Calculated properties

Compound & Space group & Case & Theory & Calculated maximum gap around the Fermi energy [eV] & Calculated ε(lowest unoccupied) − ε(highest occupied) [eV] & measured \\
\hline
alpha-Cu3V2O8 & P-1 & - & GW (G0W0@r²SCAN) & 2.523 & 2.523 & band gap 2.18 eV (powder, diffuse reflectance) \\
orthorhombic AcO₃Sc & No. 74 & - & HSE06 & 5.719 & 5.719 & - \\
monoclinic Ba₂HfTe₄ & No. 11 & Sc-on-Hf substitution (Sc_Hf), substitution level 1/4 & HSE06 & 1.611 & 0.000 & - \\
CaBiO2I & Cmcm & S substituting for O, 1 in 12 & HSE06 & 3.667 & 3.667 & - \\